Simulation summary

According to r2SCAN+D3(BJ), a (101)-oriented tetragonal ordered Ba2As0.5P0.5 surface (#123) (film thickness 13.2 Å) has a calculated VBM–CBM gap of 0.0 eV.
At the rev-vdW-DF2 level, tetragonal ordered MgZn0.5Cd0.5LaIn (#115) shows a calculated VBM–CBM gap of 0.0 eV.
At the HSEsol level, the (010) surface of Fe4Co (Fmmm) (7.9 Å film) shows a calculated VBM–CBM gap of 0.0 eV.
At the HSEsol level, the (010) surface of V11Cr (Cmmm) (6.3 Å film) shows a calculated VBM–CBM gap of 0.0 eV.
At the MS0 level, a (001)-oriented monoclinic RbHgBr3 surface (#12) (film thickness 10.2 Å) shows a calculated VBM–CBM gap of 3.0 eV.
At the HISS level, a (001)-oriented film of ZrGe3 (approximately 10 Å thick) shows a calculated VBM–CBM gap of 0.0 eV.
According to vdW-DF-cx, a (010)-oriented orthorhombic TaMoSi surface (#46) (film thickness 12.0 Å) has a calculated VBM–CBM gap of 0.0 eV.
At the DFT-HSE06 level, monoclinic In3Al3GaP2As5 (#8) shows a calculated VBM–CBM gap of 1.7 eV.
According to LC-ωPBE, LaYSc2O8 (Cm) has a calculated VBM–CBM gap of 11.0 eV.
According to DFT-HSE06, a (100)-oriented film of Ir3Co (~8 Å thick, outermost Co replaced by Fe) has a calculated VBM–CBM gap of 0.0 eV.
According to DFT-HSE06, the (001) surface of Sr2Ag (C2/m) (7.5 Å film) has a calculated VBM–CBM gap of 0.0 eV.
According to N12, tetragonal Ca2Mn3NiAs4 (#115) has a calculated VBM–CBM gap of 0.0 eV.
According to DFT-PBEsol, the (110) surface of NbMnRuIr (F-43m) (6.5 Å film) has a calculated VBM–CBM gap of 0.0 eV.
According to DFT-r2SCAN, a (11-20)-oriented rhombohedral CdZn2S2Se surface (#160) (film thickness 7.9 Å) has a calculated VBM–CBM gap of 2.4 eV.
According to DFT-r2SCAN, Mo5Se8Te2 (Cm) has a calculated VBM–CBM gap of 1.0 eV.
According to rVV10, a two-dimensional (2D) nanosheet of monoclinic TiSn2TaS8 (#10) (2 layers thick) has a calculated VBM–CBM gap of 0.0 eV.
According to DFT-PBEsol, triclinic Sn2Ge2RuP4 (#1) has a calculated VBM–CBM gap of 0.5 eV.
At the HISS level, Cd3Zn2Te3Se2 (Cm) shows a calculated VBM–CBM gap of 1.9 eV.
At the DFT-HSE06 level, a (100)-oriented tetragonal Sc2InN3 surface (#129) (film thickness 6.4 Å) shows a calculated VBM–CBM gap of 0.8 eV.
At the DFT-HSE06 level, orthorhombic ZnHg2Te3 (#36) shows a calculated VBM–CBM gap of 0.6 eV.
According to DFT-HSE06, a (100)-oriented tetragonal Ba2Ag2CoO2Se2 surface (#139) (film thickness 4.0 Å) (remark: doubtful) has a calculated VBM–CBM gap of 0.3 eV. In the lab, bulk Ba2Ag2CoO2Se2 (I4/mmm) shows a band gap of 1.49 eV (optical).
According to DFT-HSE06, TiCrIrZn (F-43m) has a calculated VBM–CBM gap of 0.0 eV.
According to PBEsol+DMFT, rhombohedral SrNiAl2 (#160) has a calculated VBM–CBM gap of 0.0 eV.
At the DFT-HSE06 level, a (101)-oriented tetragonal Hf5Rh4Zn surface (#123) (film thickness 12.9 Å) shows a calculated VBM–CBM gap of 0.0 eV.
At the DFT-HSE06 level, a (100)-oriented tetragonal ZrPd2Au surface (#139) (film thickness 8.1 Å) shows a calculated VBM–CBM gap of 0.0 eV.
At the DFT (LDA) level, V5Ru2 (C2/m) shows a calculated VBM–CBM gap of 0.0 eV.
According to HSE06+D3, a two-dimensional (2D) nanosheet of orthorhombic VOF3 (#36) (number of layers: 1) has a calculated VBM–CBM gap of 5.2 eV.
At the DFT-HSE06 level, a (100)-oriented tetragonal YScInN3 surface (#129) (film thickness 6.6 Å) shows a calculated VBM–CBM gap of 1.5 eV.
According to SOGGA, a (100)-oriented tetragonal MgAc2O4 surface (#139) (film thickness 7.9 Å) has a calculated VBM–CBM gap of 2.5 eV.
At the DFT-HSE06 level, hexagonal TiMoSi (#189) shows a calculated VBM–CBM gap of 0.0 eV.
At the DFT-PBEsol level, Co5PtNi2 (Cm) shows a calculated VBM–CBM gap of 0.0 eV.
According to WC, PbO2 (Pnma) has a calculated VBM–CBM gap of 0.0 eV. As measured, PbO2 (β, P42/mnm) has an optical gap of 1.7 eV.